{"compound": "HfNb2B4", "space_group": "Immm, no. 71", "method": "DFT-PBEsol", "V/N [Å³/atom]": 10.6}
{"compound": "Sc2LiAl2", "space_group": "P4/mbm, no. 127", "method": "DFT-PBEsol", "V/N [Å³/atom]": 19.8}
{"compound": "Yb3GdCu8", "space_group": "P-4m2, no. 115", "method": "DFT-r2SCAN", "V/N [Å³/atom]": 16.2}
{"compound": "CsK2I3", "space_group": "I4/mmm, no. 139", "method": "HSEsol", "V/N [Å³/atom]": 48.2}
{"compound": "W3Ga", "space_group": "Pm-3n", "method": "DFT-PBEsol", "V/N [Å³/atom]": 15.2}
{"compound": "WMo4Ni", "space_group": "P-1, no. 2", "method": "EAM (force field)", "V/N [Å³/atom]": 15.2}
{"compound": "ordered MoSe0.5Te1.5", "space_group": "C2/m, no. 12", "method": "vdW-DF-C09", "V/N [Å³/atom]": 24.1}
{"compound": "Cu4Zn4Al", "space_group": "I4/mmm", "method": "DFT-PBEsol", "V/N [Å³/atom]": 12.7}
{"compound": "Sc4ZnSeS2", "space_group": "P2/m", "method": "DFT-PBEsol", "V/N [Å³/atom]": 18.3}
{"compound": "Na3FeSiCO7", "space_group": "P2_1/m, no. 11", "method": "HISS", "remark": "not the ground state", "V/N [Å³/atom]": 11.5}
{"compound": "LiNaPb2Cl6", "space_group": "R3", "method": "PET-OMat-S+D3(BJ) (machine-learned potential)", "V/N [Å³/atom]": 26.0}
{"compound": "Ba2Sr2S3O", "space_group": "I4/mmm, no. 139", "method": "MACE-MPA-0+D3(BJ) (machine-learned potential)", "V/N [Å³/atom]": 27.7}
{"compound": "Ru2Ir2Co", "space_group": "R3m", "method": "DFT-r2SCAN", "remark": "doubtful", "V/N [Å³/atom]": 13.4}
{"compound": "C40 VSi2", "method": "DFT-r2SCAN", "V/N [Å³/atom]": 12.5, "experiment": "volume = 12.82 Å³/atom (diffraction)"}
{"compound": "TaAuZn2", "space_group": "Cmmm, no. 65", "method": "SevenNet-0 (machine-learned potential)", "V/N [Å³/atom]": 16.1}
{"compound": "ZnAc2O4", "space_group": "I4/mmm, no. 139", "method": "MACE-MPA-0 (machine-learned potential)", "V/N [Å³/atom]": 15.1}